First-principles data

Formula  Space group  System  Theory  Cell volume per atom [Å^3/atom]  lab value
Sn2O4Se  C2/m  -  r2SCAN+rVV10  16.8  -
Sc3RhB2  Pmmm  -  r2SCAN  14.7  -
Ti3CrC  C2/m  -  r2SCAN  13.9  -
h-dysprosium orthoferrite  -  -  r2SCAN  12.4  DyFeO3 (Pnma): volume = 11.31 Å³/atom (293 K, diffraction)
TiPtCu2  I-4m2  -  r2SCAN  13.5  -
HfCu2O5  C2/m  -  r2SCAN  14.4  -
WLaO3  Pnma  -  HSE06  13.1  -
Nb2GaAgS5  C2  -  r2SCAN+rVV10  20.7  -
Sc(H2PO4)3  R3c  -  r2SCAN+rVV10  12.1  -
HfFe3  R-3m  -  r2SCAN  13.9  -
GaCoSb2  P21/c  -  r2SCAN+rVV10  19.6  -
Ru2TiCrBa3RbO12  Cmme  -  r2SCAN  12.5  -
Ti3C2 MXene  P63/mmc  -  r2SCAN  12.3  -
SrZnGa2S5  Cm  -  r2SCAN  23.1  -
RuGaSb2  Cmce  no spin  r2SCAN+rVV10  21.2  -
InCsCl3  Fm-3m  -  HSEsol  32.5  -